First-principles data

compound, symmetry, case, theory, result, experiment
tetragonal Cs2BaH4, I4/mmm, -, OFR2, formation energy -0.33 eV per atom, -
TaN, P-62m, +0.8% biaxial strain in the (0001) plane, HSE06 hybrid DFT, volume 11.4 Å³ per atom, unstrained TaN (P-62m): volume 11.34 Å³/atom (diffraction)